{"formula": "Y2Se3", "sg": "Ia-3", "xc": "DFT (r2SCAN)", "cell volume per atom [Å3/atom]": 29}
{"formula": "Ba2Sr2Ga2TiTeO12", "sg": "R-3m", "xc": "DFT (r2SCAN)", "cell volume per atom [Å3/atom]": 13}
{"formula": "Fe10Pd17Al3", "sg": "Cmm2", "xc": "DFT (r2SCAN)", "cell volume per atom [Å3/atom]": 14}
{"formula": "Hf7Ti2Tl6", "sg": "P-3c1", "xc": "DFT (r2SCAN)", "cell volume per atom [Å3/atom]": 23}
{"formula": "SrSnS2", "sg": "R-3m", "xc": "DFT (r2SCAN)", "cell volume per atom [Å3/atom]": 27}
{"formula": "Sn3GeO8", "sg": "Immm", "xc": "hybrid DFT (HSE06)", "cell volume per atom [Å3/atom]": 11}
{"formula": "N2H8ThW6S20Br14", "sg": "P-1", "xc": "HSE06+D3", "cell volume per atom [Å3/atom]": 23}
{"formula": "CuTa15Si6N24", "sg": "P-62m", "xc": "DFT (r2SCAN)", "cell volume per atom [Å3/atom]": 11}
{"formula": "MgAl12", "sg": "R-3", "xc": "DFT (r2SCAN)", "cell volume per atom [Å3/atom]": 16}
{"formula": "ZnSO4", "sg": "P212121", "observed": "ZnSO4 (Pnma): volume = 11.48 Å³/atom (diffraction)", "xc": "hybrid DFT (HSE06)", "cell volume per atom [Å3/atom]": 12}
{"formula": "face-centered cubic Pt", "observed": "volume = 15.09 Å³/atom (diffraction)", "xc": "DFT (r2SCAN)", "cell volume per atom [Å3/atom]": 15}
{"formula": "NbCo5", "sg": "P4/mmm", "xc": "DFT (r2SCAN)", "cell volume per atom [Å3/atom]": 12}
{"formula": "NaTi5O4", "sg": "R3m", "xc": "r2SCAN+rVV10", "cell volume per atom [Å3/atom]": 11}
{"formula": "WRe3ON7H4", "sg": "Pm", "xc": "r2SCAN+rVV10", "cell volume per atom [Å3/atom]": 9}
{"formula": "CuMg6Ni11O18", "sg": "P1", "xc": "r2SCAN+U", "cell volume per atom [Å3/atom]": 9}
{"formula": "Ca7La16BeSn8O48", "sg": "P1", "xc": "hybrid DFT (HSE06)", "cell volume per atom [Å3/atom]": 14}
{"formula": "BaRuO3", "sg": "P63/mmc", "observed": "BaRuO3 (R-3m): volume = 13.78 Å³/atom (diffraction)", "xc": "DFT (r2SCAN)", "cell volume per atom [Å3/atom]": 14}
{"formula": "Mn3(SeO3)4", "sg": "P-1", "xc": "r2SCAN+U+rVV10", "cell volume per atom [Å3/atom]": 14}
{"formula": "K16O7(O2)", "sg": "I4/mmm", "xc": "DFT (r2SCAN)", "cell volume per atom [Å3/atom]": 22}
{"formula": "La5Al3Ti3O18", "sg": "P-1", "xc": "hybrid DFT (HSE06)", "cell volume per atom [Å3/atom]": 12}
{"formula": "Ta5NbIr4Pt2Al4Sb2", "sg": "Amm2", "xc": "DFT (r2SCAN)", "cell volume per atom [Å3/atom]": 17}
{"formula": "Ac2C3", "sg": "I-43d", "xc": "DFT (r2SCAN)", "cell volume per atom [Å3/atom]": 19}
{"formula": "KSc4GeS4", "sg": "R-3m", "xc": "DFT (r2SCAN)", "cell volume per atom [Å3/atom]": 20}
{"formula": "Nd3PtCl3", "sg": "I4132", "xc": "r2SCAN+rVV10", "cell volume per atom [Å3/atom]": 28}
{"formula": "Li7Co8C32O32I", "sg": "R3m", "xc": "DFT (r2SCAN)", "cell volume per atom [Å3/atom]": 17}
{"formula": "CsSc2OsS2", "sg": "P-3m1", "xc": "DFT (r2SCAN)", "cell volume per atom [Å3/atom]": 23}
{"formula": "K5In4I9", "sg": "I4/mmm", "xc": "r2SCAN+rVV10", "cell volume per atom [Å3/atom]": 42}
{"formula": "Mg2GeSiN4", "sg": "Pc", "xc": "r2SCAN+rVV10", "cell volume per atom [Å3/atom]": 11}
{"formula": "NaLi3GeO4", "sg": "I41/a", "observed": "volume = 10.90 Å³/atom (293 K, diffraction)", "xc": "DFT (r2SCAN)", "cell volume per atom [Å3/atom]": 11}
{"formula": "TaNF2", "sg": "Pnma", "xc": "r2SCAN+rVV10", "cell volume per atom [Å3/atom]": 13}
{"formula": "Ru2PtZn6", "sg": "I4/mmm", "xc": "DFT (r2SCAN)", "cell volume per atom [Å3/atom]": 14}
{"formula": "Ti3Ge2C2", "sg": "P-3m1", "xc": "DFT (r2SCAN)", "cell volume per atom [Å3/atom]": 13}